First-principles data

ditantalum pentoxide (space group #139), ISPIN = 1 by HSE06 => calculated band gap 2.8 eV [expt.: Ta2O5 (phase not stated): band gap = 4.0 eV (n-type)]
Cs8Fe8SnSi15O48 (space group #1) by r2SCAN+U (remark: the magnetic order is undecided) => maximum on-site magnetic moment 3.83 μB, J_s 0.00 T, ferromagnetic stabilization energy relative to the lowest competing magnetic order -17 meV per magnetic atom
Bi2Si4O11 (space group #84) by HSE06 => calculated band gap 5.7 eV
Zr4TaMoC2N2 (space group #51) by r2SCAN => bulk modulus K 236 GPa
Hf2Se (space group P63/mmc) by r2SCAN => specific surface energy of the easiest face in its most favourable termination 1.26 J/m^2, WF of the most easily formed facet in its most stable termination 4.91 eV
LuZr2N (space group #164) by r2SCAN => formation energy per atom -1.0 eV/atom
(3 1 0) Ni3IrN surface (space group #221) by r2SCAN => WF 5.0 eV
Dy15SbO24 (space group #146) by r2SCAN (remark: 4f moments left out) => magnetic moment per atom 0.0 μB per atom
Sr5Nb2O10 (space group #7) by r2SCAN+rVV10 => magnetic moment per atom 0.0 μB per atom
(10-18) FeV3N4 surface (space group #194) by r2SCAN => WF 3.8 eV
LiYMgB2N4 (space group #10) by r2SCAN => magnetic moment per atom 0.0 μB per atom
marcasite-type ruthenium diphosphide by r2SCAN => G 152 GPa, Young's modulus E 365 GPa
(0 0 1) Ti2O3F2 surface (space group #65) by r2SCAN => γ_surf 0.6 J/m^2
Ca4ZrN4 (space group #15) by r2SCANh => formation energy per atom -1.3 eV/atom
ZrGeSb (space group #129) by r2SCAN => bulk modulus K 105 GPa
ZnBe2Te3 (space group P61), Sb on Te's site by the study of a defect (r2SCAN+rVV10, along one configuration coordinate) => acceptor-related photoluminescence bandwidth (room temperature) 0.28 eV, total Huang-Rhys (HR) factor of the defect centre 4.5
(10-11) PbGe51 surface (space group #146) by r2SCAN => γ_surf 0.9 J/m^2
SrCa2SnTe4 (space group #123) by HSE06 => calculated band gap 0.8 eV
Y2Mg11Si (space group #129) by PBEsol => formation energy per atom -0.1 eV/atom
Ho2ScOs7B2 (space group #160) by r2SCAN => G 61 GPa, Young's modulus E 171 GPa
Sr3HgSnS4F4 (space group C2221) by r2SCAN => magnetic moment per atom 0.0 μB per atom
(1 0 0) NbCu3Po4 surface (space group #215) by r2SCAN => VBM depth below vacuum 4.3 eV
SrCa(O2)(OH)2 (space group #2) by r2SCAN => magnetic moment per atom 0.0 μB per atom
TiTa3S6 (space group P63/mcm) by r2SCAN+rVV10 (remark: the magnetic order is undecided) => magnetic moment per atom 0.1 μB per atom
Zn3GeTe5 (space group P1), (110) surface by r2SCAN+rVV10 => γ_surf 0.5 J/m^2
ScHf6Zr3N12 (space group #10) by LDA => mean atomic volume 12 Å^3/atom
Ga8RhO12F3 (space group #147) by HSE06 => calculated band gap 3.4 eV
Cu2CdSiS4 (space group #31) by r2SCAN+rVV10 => mean atomic volume 19 Å^3/atom [expt.: volume = 19.24 Å³/atom (diffraction)]
KCuIr2S4 (space group #160) by HSE06 => magnetic moment per atom 0.0 μB per atom
InNb6O5(BO3)2 (space group #164) by r2SCAN => G 31 GPa, Young's modulus E 81 GPa
Cd2Zn2PSeSBr (space group #17) by r2SCAN => G 19 GPa, Young's modulus E 52 GPa
FeSi (space group Pm-3m) by PBEsol => ρ 6.84 g/cm3, formation energy with respect to competing phases 8 meV per atom, DOS at the Fermi level 0.23 per eV per atom [expt.: FeSi (P213): density = 6.1 g/cm³]